At the PBEsol level, ZrTiPd2Cu2Al2 [P-4m2] shows an average DOS within approximately ±0.2 eV of the Fermi level of 0.462 states/eV per atom. At the PBEsol+D3(BJ) level, C6H14N4O4S2 [P-1, no. 2] shows a calculated band gap Eg of 2.36 eV. According to r²SCAN, Zn10Au3AgMg2 [Cm, no. 8] has a crystallographic density Dx of 9.108 g/cc, a mean nearest-neighbor separation of 2.639 Å, a lattice constant a of 10.40 Å, a b-axis length of 8.599 Å, a unit-cell parameter c of 5.949 Å and a β (conventional cell) of 106.2 °. At the PBEsol level, SiGe [Pmma, no. 51] shows a shear modulus (VRH average) of 56.04 GPa, a Hill-averaged Young's modulus of 136.6 GPa, a ν_VRH of 0.219, a Vickers hardness HV from an empirical formula of 8.462 GPa, a polycrystalline longitudinal elastic wave velocity vl of 6.297 km/s and a vt (polycrystal) of 3.776 km/s. According to PBEsol, Mn2Ba6N6O [R-3, no. 148] has an incompressibility of 59 GPa. According to PBEsol, Mo2Gd2O7 [C2/m, no. 12] has a largest local spin magnetic moment μ_spin of 6.703 μ_B. Experimentally, Mo2Gd2O7 (Fd-3m) has an ordered moment of 5.7 μB (for Gd, 1.7 K, neutron powder diffraction). According to SevenNet-l3i5 (machine-learned potential), Al2Cu3AgPt2 [R3m, no. 160] has an average volume per atom of 14.1 Å3/atom. According to GW (G0W0@PBE), YNiSb [F-43m] (+1.6% biaxial strain in the (001) plane) has a calculated band gap Eg of 0.76 eV. At the PET-OMAD-S (machine-learned potential) level, Sn3CdSe4 [R-3m, no. 166] shows a ΔEf of -0.45 eV atom⁻¹. According to PET-MAD-S 1.6 (machine-learned potential), Al3GaNb2 [R-3m, no. 166] has a min. optical phonon freq. at Γ (imag. as negative) of 104.6 cm^-1. According to r²SCAN, EuCo4P3 [P4/mmm] has an average volume per atom of 13.7 Å3/atom. According to SCAN, Ga2Ir2Mg [P4/mbm, no. 127] (at p = 6 GPa) has an average DOS within approximately ±0.2 eV of the Fermi level of 0.230 states/eV per atom. At the SevenNet-l3i5 (machine-learned potential) level, Al2Au5Ca2 [P4/mmm, no. 123] (ε_biax = +0.5% in the (100) plane) shows a strain energy of 0.158 meV/atom and an average in-plane stress (tensile positive) of 0.236 GPa. According to r2SCAN+D3(BJ), IrLiS2 [P-3m1, no. 164] has a min. optical phonon freq. at Γ (imag. as negative) of 181.1 cm^-1, a mean electronic dielectric constant ε∞ of 10.28 and a directionally averaged long-wavelength refractive index of 3.207. At the r²SCAN level, C15 Ni2Pu [Fd-3m, no. 227] shows a spin polarization near the Fermi level of 70.40 % and a largest local spin magnetic moment μ_spin of 4.880 μ_B. According to SCAN, RuGe2 [P4/mmm, no. 123] (in the RuSi2 lattice) (remark: doubtful) has a mean carrier speed at the Fermi energy of 4.076 10⁵ m/s. According to HSE06, ZnNaCsS2 [C2/c, no. 15] (-1.5% strain applied along the [100] axis) has an average volume per atom of 26.6 Å3/atom. At the rev-vdW-DF2 level, Mo5W [P-3m1, no. 164] shows an average DOS within approximately ±0.2 eV of the Fermi level of 0.647 states/eV per atom. According to WC, Fe13Ga3 [Amm2] (at 10 GPa) has an average DOS within approximately ±0.4 eV of the Fermi level of 0.901 states/eV per atom, a spin polarization near the Fermi level of -14.01 % and a largest local spin magnetic moment μ_spin of 2.351 μ_B. According to r²SCAN, Pt9CrTi2 [P4/mmm, no. 123] (ε_biax = -3% in the (110) plane) has a total magnetic moment per atom of 0.29 μB/atom. According to PBEsol, Co5Fe3Mn2 [P4/mmm, no. 123] (at p = 12 GPa) has a change in cell volume of -4.498 %. According to r²SCAN, BiCd2AcO6 [R3, no. 146] (40% unlike-species pairs, R3 ordering) has a ΔEf of -1.76 eV atom⁻¹. According to r²SCAN, AuFe [R-3m, no. 166] has an average DOS within approximately ±0.2 eV of the Fermi level of 0.780 states/eV per atom, a spin polarization near the Fermi level of -66.11 %, a largest local spin magnetic moment μ_spin of 3.120 μ_B and a relative total energy (P4/mmm phase taken as zero) of 114.7 meV/atom. In experiments on AuFe (P4/mmm), the ordered moment is 2.5 μB (film, for Fe). According to PBEsol, Ba2MnGa2O6 [R-3m] (at 5 GPa) has an average volume per atom of 13.7 Å3/atom. At the LDA level, BeHg3S4 [P-43m] (at 0.5 GPa) shows a calculated Eg^dir of 0.537 eV. According to r²SCAN, Zn4Cd2MgTe7 [R3m, no. 160] (ε_biax = +1.5% in the (0001) plane) has an out-of-plane strain ε⊥ for the (0001) orientation of -0.988 %. According to r²SCAN, brannerite-type V2ZnO6 (ε_biax = +3% in the (010) plane) has a strain energy of 4.236 meV/atom. At the HSE06+D3(BJ) level, C2H6Hg2O6S2 [C2/c, no. 15] (at p = 1.5 GPa) shows a calculated band gap Eg of 4.34 eV. According to PBEsol, Pt8Rh [I4/mmm, no. 139] has a min. optical phonon freq. at Γ (imag. as negative) of 105.1 cm^-1. At the PBEsol level, RuKO3 [Pm-3m, no. 221] shows an incompressibility of 188 GPa. According to PBEsol, HfSeBr2 [R3m] (remark: doubtful: it relaxed to a cell whose proportions differ from the given one's by over 8%) has an elastic Debye temperature θD of 129.7 K. At the SevenNet-0 (machine-learned potential) level, CrHf5N6 [C2/m, no. 12] (remark: not the ground state) shows a min. optical phonon freq. at Γ (imag. as negative) of 66.46 cm^-1.